cubic Rb<sub>2</sub>SnBr<sub>6</sub>, external pressure of 3 GPa
functional: PBEsol
remark: doubtful
average electronic part of the relative permittivity: 4.302
n<sub>∞</sub> (orientational average): 2.074

BaSrFeH6 [F-43m]
functional: PBEsol
remark: doubtful
average electronic part of the relative permittivity: 4.816

K2CuAs [Cmcm], at 3 GPa
functional: PBE
remark: doubtful
average electronic part of the relative permittivity: 6.853
n<sub>∞</sub> (orientational average): 2.618

MgCd<sub>2</sub>SeTe<sub>2</sub> [No. 8], under uniaxial strain of +1.5% in the [010] direction
functional: PBEsol
remark: doubtful
average electronic part of the relative permittivity: 7.327
n<sub>∞</sub> (orientational average): 2.707

B2 CsBr
functional: PBE+D3(BJ)
average electronic part of the relative permittivity: 3.040
n<sub>∞</sub> (orientational average): 1.743
birefringence (n<sub>e</sub> − n<sub>o</sub>): 0.000
lab value: electronic permittivity 2.78 (CsCl structure, 290 K), refractive index 1.67 (infrared optical material)

Ag<sub>2</sub>SeBr<sub>6</sub> [No. 225]
functional: PBEsol
remark: doubtful
average electronic part of the relative permittivity: 7.491
n<sub>∞</sub> (orientational average): 2.737

rhombohedral BaTiO<sub>3</sub> [No. 160]
functional: PBEsol
average electronic part of the relative permittivity: 6.218
n<sub>∞</sub> (orientational average): 2.494
birefringence (n<sub>e</sub> − n<sub>o</sub>): -0.062
lab value: BaTiO3 (P4mm): electronic permittivity 5.8 (from n squared), refractive index 2.365 (at 546 nm); BaTiO3 (tetragonal, P4mm): size of the birefringence 0.055 (single crystal, 298 K, negative, n_c - n_a = -0.055)

ZnTe [No. 216], -4.5% [110] uniaxial strain, lateral dimensions fixed
functional: PBE
remark: doubtful
average electronic part of the relative permittivity: 8.939
lab value: unstrained ZnTe (F-43m): electronic permittivity 7.28

wurtzite AlN [P63mc]
functional: LDA
average electronic part of the relative permittivity: 4.473
n<sub>∞</sub> (orientational average): 2.115
birefringence (n<sub>e</sub> − n<sub>o</sub>): 0.052
lab value: electronic permittivity 4.6, refractive index 2.15 (wurtzite, 300 K, infrared)

alpha-Si3N4 [P31c]
functional: r²SCAN
average electronic part of the relative permittivity: 4.028
lab value: Si3N4 (amorphous): electronic permittivity 4.2

In5GaP6 [P31m]
functional: PBEsol
remark: doubtful
average electronic part of the relative permittivity: 10.89
n<sub>∞</sub> (orientational average): 3.299

HfSiC<sub>2</sub> [No. 156]
functional: PBE
remark: doubtful
average electronic part of the relative permittivity: 13.83
n<sub>∞</sub> (orientational average): 3.719

InAlN<sub>2</sub> [No. 156]
functional: PBEsol
remark: doubtful
average electronic part of the relative permittivity: 6.387

ScInN<sub>2</sub> [No. 123]
functional: PBE
remark: doubtful
average electronic part of the relative permittivity: 11.94

GeHf<sub>5</sub>N<sub>8</sub> [No. 216]
functional: PBEsol
remark: doubtful
average electronic part of the relative permittivity: 9.542
n<sub>∞</sub> (orientational average): 3.089

LaAsO<sub>4</sub> [No. 141]
functional: PBEsol
average electronic part of the relative permittivity: 3.706
n<sub>∞</sub> (orientational average): 1.925
birefringence (n<sub>e</sub> − n<sub>o</sub>): 0.106

MgCdZnTe<sub>3</sub> [No. 156], biaxial ε<sub>∥</sub> = -0.5%, (0001) plane
functional: PBE
remark: doubtful
average electronic part of the relative permittivity: 7.652
n<sub>∞</sub> (orientational average): 2.766

SrCaPI [No. 25], external pressure of 4.5 GPa
functional: PBEsol
remark: doubtful
average electronic part of the relative permittivity: 5.228

LiBaP [No. 189], biaxial ε<sub>∥</sub> = +2.4%, (0001) plane
functional: PBEsol
remark: doubtful
average electronic part of the relative permittivity: 9.130

B1 AgCl
functional: PBEsol
average electronic part of the relative permittivity: 5.517
n<sub>∞</sub> (orientational average): 2.349
birefringence (n<sub>e</sub> − n<sub>o</sub>): 0.000
lab value: electronic permittivity 3.97, refractive index 2 (rounded)

CdZnS<sub>2</sub> [No. 156]
functional: AM05+U
average electronic part of the relative permittivity: 5.771
n<sub>∞</sub> (orientational average): 2.402

InP [No. 186], external pressure of 10 GPa
functional: PBE
remark: doubtful
average electronic part of the relative permittivity: 9.730
lab value: InP (zincblende, F-43m) at ambient pressure: electronic permittivity 9.61 (from oscillator fit, infrared reflectance)

low cristobalite (SiO<sub>2</sub>), biaxial ε<sub>∥</sub> = +0.75%, (001) plane
functional: LDA
average electronic part of the relative permittivity: 2.248
n<sub>∞</sub> (orientational average): 1.499
birefringence (n<sub>e</sub> − n<sub>o</sub>): -0.005
lab value: unstrained SiO2 (P41212): electronic permittivity 2.21 (in the basal plane); unstrained SiO2 (low-cristobalite, P41212): refractive index 1.484 (at 589 nm, 298 K, synthetic, mean index, white light, immersion); unstrained SiO2 (α-cristobalite, P41212): size of the birefringence 0.003 (at 589 nm, approximate value)

cubic BAs [F-43m]
functional: PBE
average electronic part of the relative permittivity: 9.863

CaI<sub>2</sub> [No. 58]
functional: PBE
average electronic part of the relative permittivity: 3.931
n<sub>∞</sub> (orientational average): 1.983
lab value: CaI2 (P-3m1): refractive index 1.8 (at 410 nm)

Al3P2As [P3m1]
functional: PBEsol
average electronic part of the relative permittivity: 8.798
n<sub>∞</sub> (orientational average): 2.966
birefringence (n<sub>e</sub> − n<sub>o</sub>): -0.002

Zr3N4 [Fd-3m]
functional: PBE
remark: doubtful
average electronic part of the relative permittivity: 10.45
n<sub>∞</sub> (orientational average): 3.232
lab value: Zr3N4 (phase not stated): refractive index 3.2

Sc<sub>4</sub>InN<sub>5</sub> [No. 71]
functional: PBEsol
remark: doubtful
average electronic part of the relative permittivity: 10.27
n<sub>∞</sub> (orientational average): 3.205

β-NaS [No. 194], biaxial ε<sub>∥</sub> = +0.5%, (0001) plane
functional: PBEsol
remark: doubtful
average electronic part of the relative permittivity: 4.307
n<sub>∞</sub> (orientational average): 2.075

RbBr [No. 221], (001) plane strained biaxially by +2%, remaining dimensions unchanged
functional: LDA
average electronic part of the relative permittivity: 3.101
n<sub>∞</sub> (orientational average): 1.761
birefringence (n<sub>e</sub> − n<sub>o</sub>): 0.000
lab value: unstrained RbBr (Fm-3m): electronic permittivity 2.33, refractive index 1.56 (at 488 nm)

Al<sub>2</sub>AsSb [No. 31]
functional: PBEsol
remark: doubtful
average electronic part of the relative permittivity: 11.15
n<sub>∞</sub> (orientational average): 3.339

B3 MgSe
functional: r2SCAN+D4
average electronic part of the relative permittivity: 4.241
n<sub>∞</sub> (orientational average): 2.059
birefringence (n<sub>e</sub> − n<sub>o</sub>): 0.000
lab value: MgSe (phase not stated): refractive index 2.44 (at 589 nm); MgSe (rock-salt, Fm-3m): electronic permittivity 5.95